Cu2S (space group Cmcm)
functional: SevenNet-l3i5 (machine-learned potential)
volume: 16.6 Å³ per atom
lab value: Cu2S (P43212): volume = 15.02 Å³/atom (diffraction)